Computed values

r²SCAN gives olivine-type NaSmGeO4 a formation energy from the elements of -2.6 eV/atom. r2SCAN+rVV10 predicts that BiTe (P-3m1) has a formation energy from the elements of -0.2 eV/atom. When it is measured, the formation enthalpy is -34 kJ/mol (298 K, EMF of concentration cells). r²SCAN predicts that Ca3Zn2Ga3 (Cmcm, No. 63) has a formation energy from the elements of -0.5 eV/atom. r2SCAN+rVV10 gives Rb2PdF5 (P4/mmm, No. 123) a formation energy from the elements of -2.4 eV/atom. r²SCAN gives paramelaconite (Cu4O3) a formation energy from the elements of -0.6 eV/atom. r²SCAN predicts that CaPt2In3 (C2/m, No. 12) has a formation energy from the elements of -0.7 eV/atom. r2SCANh gives Zn12W11SeO48 (C2, No. 5) a formation energy from the elements of -2.0 eV/atom. r²SCAN gives Pt4Cu3Sn (I4/mmm, No. 139) a formation energy from the elements of -0.3 eV/atom.